Simulation summary

| compound | symmetry | case | experiment | functional | theoretical E_gap [eV] |
|---|---|---|---|---|---|
| Ge5 Si3 | R3m | - | - | hybrid DFT (HSE06) | 1.07 |
| As1 Au2 Na4 P1 | Amm2 | - | - | HISS | 0.92 |
| Ga2AlP2Sb | P3m1 | - | - | hybrid DFT (HSE06) | 0.55 |
| Al2 As3 In1 | Imm2 | biaxially strained by -3.6% in the (001) plane | - | HSE12 | 1.96 |
| Li1 O1 | C2/m | ε_[010] = -2.4%, uniaxial | unstrained Li1 O1 (P63/mmc): optical gap = 3.0 eV (powder, 295 K, UV/Vis diffuse reflectance) | GAM | 2.73 |
| Cu3 Li1 | Pmm2 | with the lattice vectors of PdCu3 | - | DFT (PBEsol) | 0.00 |
| chalcopyrite CuAlTe2 | - | biaxially strained by +1.5% in the (100) plane | unstrained CuAlTe2 (chalcopyrite, I-42d): band gap = 2.06 eV (300 K) | hybrid DFT (HSE06) | 2.14 |
| As2 Ge1 | Pa-3 | with the lattice vectors of SiAs2 | unstrained As2 Ge1 (Pbam): band gap = 1.06 eV | DFT (r2SCAN) | 0.00 |